Formula	Space group	Case	Method	Remark	Result	experiment
SrO2	I4/mmm, #139	+1% uniaxial strain parallel to [100]	DFT (PBEsol)	-	volume per atom 13.7 Å^3/atom	unstrained SrO2 (I4/mmm): volume = 13.76 Å³/atom (diffraction)
C20H16Br4FeS8Se8	P-1, #2	(010)-plane biaxial strain: -2.4%, cell clamped out of plane	r²SCAN+D3(BJ)	-	electronic density of states near the Fermi level (within about 0.4 eV) 0.106 states/eV per atom; spin polarization near E_F -36.09 %; max. atomic spin moment m_s 3.779 μB; E(ε) − E(0) 2.115 meV per atom; mean in-plane stress (negative in compression) -0.983 GPa	-
V2CrFe9	P4/mmm	-	DFT (PBEsol)	doubtful: it relaxed to a cell whose proportions differ from the given one's by over 8%	elastic constant C13 191.3 GPa; elastic constant C33 337.9 GPa; elastic constant C44 177.4 GPa; max. atomic spin moment m_s 1.168 μB; polycrystalline Poisson's ratio ν (Hill average) 0.280; speed of sound (longitudinal, polycrystalline) 6.949 km/s	-
CsMnBr3	P6_3/mmc, #194	(0001)-plane biaxial strain: +1%	HISS	not the ground state	magnetization M 1.00 μB per atom	-
Nb2Br7Cl	Cm	-	r2SCAN meta-GGA	-	effective mass of electrons 1.85 mₑ	-
Ga4Al2N5P	Cm, #8	-	r²SCAN0	-	calculated direct gap E_g,dir 1.988 eV; median optical transition energy 8.831 eV	-
BaSrAu2Sn	C2, #5	100% unlike-species pairs, Imm2 ordering	r2SCAN meta-GGA	-	cell length a 8.029 Å; unit-cell edge length b 9.397 Å; lattice constant c 4.779 Å; crystallographic density D_x 8.454 g/cm3; average distance from each atom to its closest neighbor 3.060 Å	-
MoCr5AlGa	Pmm2	-1.2% biaxial strain in the (001) plane	r2SCAN meta-GGA	-	cell length a 4.559 Å; unit-cell edge length b 4.563 Å; lattice constant c 4.693 Å; crystallographic density D_x 7.699 g/cm3; average distance from each atom to its closest neighbor 2.345 Å; shortest Al–X distance (X in the first shell) 2.531 Å	-